1. S₂Se₂SnTa, 2D form, +1.6% biaxial strain in its plane: revPBE density of states within about 0.2 eV of the Fermi energy 0.378 states/eV per atom
2. O₆Sr₂TiZr (Fm3̄m), +1% biaxial strain in the (111) plane: DFT-PBEsol computed band gap 2.34 eV
3. Ag5CuSn2 (Pm): LAK (remark: doubtful: the k-mesh, or the interpolation on it, may be too coarse) density of states within about 0.2 eV of the Fermi energy 0.235 states/eV per atom
4. Cs2Cd2Cl3Br3 (P-6m2): DFT (LDA) conduction-band effective mass 0.34 m0
5. BrCl₅Cs₂Pb₂ (Cmmm): DFT-PBEsol formation energy -1.53 eV/atom
6. FeRu₂Sn (Fm3̄m): SevenNet-l3i5 (machine-learned potential) atomic volume 14.8 Å^3/atom [expt.: volume 14.91 Å³/atom (diffraction)]
7. 1T-PtS₂ (P3̄m1): HSE06@PBE computed min. direct gap 1.312 eV
8. zincblende Sn₀.₅Ge₀.₅: PW91 (remark: doubtful) density of states within about 0.2 eV of the Fermi energy 0.054 states/eV per atom
9. ordered CuI₀.₂₅Cl₀.₇₅ (P4̄3m): GFN1-xTB (tight binding) wavenumber of the lowest-lying optical phonon at the Brillouin zone centre (negative if imaginary) 62.93 cm⁻¹
10. ordered CsBr₀.₅I₀.₅ (P4/mmm): DFT (LDA) bulk modulus 23 GPa
11. BSn₂Zr₆ (P6̄2m): WC+SOC (remark: doubtful) density of states within about 0.2 eV of the Fermi energy 0.676 states/eV per atom
12. Ga₂In₃NSb₄ (R3m): PET-OMAD-S (machine-learned potential) atomic volume 27.9 Å^3/atom
13. LiCo2Tl (P63/mmc): SevenNet-l3i5 (machine-learned potential) wavenumber of the lowest-lying optical phonon at the Brillouin zone centre (negative if imaginary) 36.13 cm⁻¹
14. ordered GaP₀.₅As₀.₅ (P3m1), on the lattice of Al2PAs: DFT-PBEsol polycrystalline shear modulus in the Voigt-Reuss-Hill approximation 46.64 GPa, Hill-averaged Young's modulus 115.1 GPa, C11 139.9 GPa, C12 44.39 GPa, C13 28.98 GPa
15. BaO₃Pb (Imma), +2.4% biaxial strain in the (001) plane, other dimensions held: DFT-PBEsol energy relative to the unstrained structure 12.89 meV/atom, avg. in-plane stress (+ = tension) 5.115 GPa
16. Ge₂S₃Sc₂Se₂ (P3m1): r2SCAN+rVV10 atomic volume 21.7 Å^3/atom
17. Cd2SeTe (P-4m2), -2.4% biaxial strain in the (001) plane: DFT-PBEsol strain perpendicular to the (001) plane 3.338 %
18. Cd₃SeTe₂ (Imm2), +1.5% biaxial strain in the (010) plane, other dimensions held: WC conduction-band effective mass 0.05 m0
19. OSm (P6₃/mmc), at 12 GPa: DFT-r2SCAN density of states within about 0.2 eV of the Fermi energy 0.716 states/eV per atom, mean Fermi velocity ⟨v_F⟩ 1.094 10⁵ m/s, spin polarization near the Fermi level 88.16 %, highest spin moment of any atom 5.356 Bohr magnetons
20. MgBe2As2 (P-3m1): vdW-DF-cx (remark: doubtful) bulk modulus 120 GPa
21. PtSeTe (P3m1), +2.4% uniaxial strain along [11-20]: DFT-PBE density of states within about 0.2 eV of the Fermi energy 0.319 states/eV per atom, energy relative to the unstrained structure 4.549 meV/atom, uniaxial tensile stress (negative in compression) 2.529 GPa
22. ordered Ga₀.₅Al₀.₅P (Pmn2₁), -1.5% biaxial strain in the (001) plane: DFT-PBEsol longest Al–X distance (X = first-shell neighbor) 2.354 angstrom, strain perpendicular to the (001) plane 1.424 %
23. CoGe₂Pt₃Si₂ (Pm): DFT-PBEsol formation energy -0.59 eV/atom
24. ordered W₀.₅Mo₀.₅O₃ (P4mm), +1.6% uniaxial strain along [100]: MACE-MPA-0 (machine-learned potential) (remark: without LO-TO splitting) highest-frequency Γ mode without LO–TO splitting 949 cm⁻¹